Calculated properties

## triclinic Se3 Sn1 Tl2 (space group P-1)
optB88-vdW results
effective mass of electrons: 0.28 m_e

## TiTaFeCo (space group F-43m)
GGA-PBEsol results
magnetization M: 0.43 Bohr magnetons per atom

## tetragonal Nb5 Te2 (space group I4/mmm)
OFR2 results
density of states within about 0.2 eV of the Fermi energy: 0.848 states/eV per atom

## SrCoCu4 (space group P-6m2)
PET-OMat-S (machine-learned potential) results
B_0: 92 GPa

## hexagonal Ga3 Nb4 (space group P6/mmm), under uniaxial strain of -0.5% in the [1-100] direction
AM05 results
density of states within about 0.2 eV of the Fermi energy: 0.850 states/eV per atom

## rhombohedral ordered PbBeS1.5Se0.5 (space group R3m)
GGA-PBEsol results
density: 5.382 g/cm^3
mean distance to the closest neighbouring atom: 2.378 Å
lattice constant a: 3.599 Å
lattice parameter c: 50.14 Å
mean Be-site bond distance (CN = 6): 2.841 Å

## orthorhombic B1 Co2 Fe1 (space group Pnma), (100)-plane biaxial strain: +0.5%
PBEsol+DMFT results
largest paramagnetic-state d-shell local moment at long times: 1.559 μB
instantaneous d-shell moment (maximum over sites): 2.231 μB
quasiparticle mass renormalization: 2.472

## 2H-molybdenum ditelluride (space group P6_3/mmc), +6.75% shear, axes [1-100] and [0001]
r2SCAN0 results
theoretical lowest direct bandgap: 2.209 eV
observed: unstrained MoTe2 (P63/mmc): smallest direct gap 1.06 eV (spectroscopic ellipsometry)

## tetragonal Cu8 Fe1 (space group I4/mmm)
GGA-PBEsol results
density of states within about 0.2 eV of the Fermi energy: 0.663 states/eV per atom
spin polarisation in the vicinity of the Fermi level: -56.92 %
largest on-site spin moment: 2.610 μB

## Zr2CoNiSi2 (space group R-3m)
HSE results
ΔE_f: -0.25 eV per atom

## orthorhombic ordered Ga0.8Al0.2P0.4As0.6 (space group Imm2), (010)-plane biaxial strain: +1.2%
PET-MAD-S 1.6 (machine-learned potential) results
atomic volume: 22.2 Å3/atom

## kesterite CZTS, under uniaxial strain of -3.6% in the [110] direction
HSE results
lattice parameter c: 11.11 Å
density: 4.590 g/cm^3
mean distance to the closest neighbouring atom: 2.331 Å
shortest Zn nearest-neighbour distance: 2.340 Å
maximum first-shell Zn–neighbour separation r_max: 2.347 Å
average lateral strain: 1.097 %
observed: unstrained Cu2ZnSnS4 (I-4): density 4.404 g/cm³ (single crystal); unstrained Cu2ZnSnS4 (kesterite, I-4): a = 5.424, c = 10.861 Å

## cubic Cl6 Cs2 Na1 Sm1 (space group Fm-3m)
r2SCAN-L results
magnetization M: 0.50 Bohr magnetons per atom

## tetragonal Fe1 Ga5 Os4 (space group P4/mmm), (110)-plane biaxial strain: +1.6%
GGA-PBEsol results
strain component in the direction normal to (110): -1.205 %

## trigonal Au3 Cu1 In3 Ni3 (space group P3m1)
SevenNet-l3i5 (machine-learned potential) results
remark: without LO-TO splitting
highest Γ-point phonon frequency: 203 cm-1

## hexagonal iron(II) sulfide (space group P6_3/mmc)
GGA-PBEsol results
elastic stiffness coefficient c33: 389.9 GPa
elastic stiffness coefficient c44: 109.1 GPa
ν (Hill average): 0.291
longitudinal wave velocity of the polycrystalline aggregate: 7.342 km s⁻¹
v_t (polycrystal): 3.983 km s⁻¹
elastic-constant Debye temperature T_D: 583.0 K
observed: FeS (tetragonal anti-PbO type, P4/nmm): Debye temperature 257 K (single crystal, calorimetric, relaxation calorimetry)

## rhombohedral Bi2 Ga3 In4 P5 (space group R3m)
PET-OMat-S (machine-learned potential) results
atomic volume: 22.2 Å3/atom

## rhombohedral Ca2 Ir3 Pb1 (space group R-3m)
GGA-PBEsol results
atomic volume: 19.3 Å3/atom

## orthorhombic C2 Cr1 V2 (space group Cmc2_1)
GGA-PBEsol results
remark: doubtful: two programs disagree under PBEsol
R(589 nm): 54.16 %
extinction coefficient k at 589 nm: 3.208

## rhombohedral Al2 C2 N3 V3 (space group R3m), (10-10)-plane biaxial strain: -2%
MACE-MPA-0 (machine-learned potential) results
atomic volume: 8.6 Å3/atom

## IF5 (space group Cmc21), +2% biaxial strain in the (001) plane
HSE06+BSE results
exciton binding energy (lowest direct state): 2.975 eV
E_opt (first bright exciton): 3.627 eV
refractive index at λ = 589 nm from the Bethe–Salpeter equation: 1.597

## hexagonal Mo3 Se6 Ta1 Te2 (space group P-6m2)
rev-vdW-DF2 results
ΔE_f: -0.55 eV per atom

## NaRuO3 (space group R-3c)
HSE results
remark: not the ground state; doubtful
magnetization M: 0.59 Bohr magnetons per atom

## monoclinic ordered Cd0.6Mg0.4Se0.6Te0.2S0.2 (space group Cm)
PET-OMat-S (machine-learned potential) results
lowest optical phonon frequency at Γ (imaginary shown as negative): 33.56 cm-1

## trigonal ordered Ga0.75Al0.25P0.25As0.75 (space group P3m1), (10-10)-plane biaxial strain: -1%
GFN1-xTB (tight binding) results
strain energy: 1.600 meV per atom
mean in-plane stress (negative in compression): -1.177 GPa

## trigonal Cd5 Mg1 S4 Te2 (space group P3m1)
MACE-MPA-0 (machine-learned potential) results
Hill shear modulus: 13.64 GPa
Hill-averaged Young's modulus: 36.90 GPa
elastic stiffness coefficient c11: 59.14 GPa
elastic stiffness coefficient c12: 34.41 GPa
elastic stiffness coefficient c13: 28.63 GPa
elastic stiffness coefficient c33: 74.69 GPa

## Ti2Ni4ZnAl (space group P-3m1), on the lattice of Hf2Ni4ZnAl
HSE results
elastic stiffness coefficient c33: 150.0 GPa
elastic stiffness coefficient c44: 2.44 GPa
ν (Hill average): 0.446
longitudinal wave velocity of the polycrystalline aggregate: 4.470 km s⁻¹
v_t (polycrystal): 1.399 km s⁻¹
elastic-constant Debye temperature T_D: 195.7 K

## tetragonal ordered Ta0.5Nb0.5WRu2Co4 (space group I4mm)
OFR2 results
remark: doubtful: it includes the strain energy of another functional's geometry
ΔE_f: -0.09 eV per atom

## orthorhombic Ca1 O3 Zn2 (space group Immm), lattice fixed to that of SrZn2O3
HSE results
theoretical band gap E_g: 2.65 eV

## trigonal B2 In1 N1 Sb2 (space group P3m1)
DFT-LDA results
density of states within about 0.2 eV of the Fermi energy: 0.078 states/eV per atom

## tetragonal Al1 Cu1 Mg2 Te4 (space group I-42m)
GGA-PBEsol results
effective mass of electrons: 0.14 m_e

## monoclinic Ag1 Br2 Cl2 Tl1 (space group Cm)
DFT-LDA results
remark: doubtful
directionally averaged hole effective mass (harmonic mean): 1.474 m_e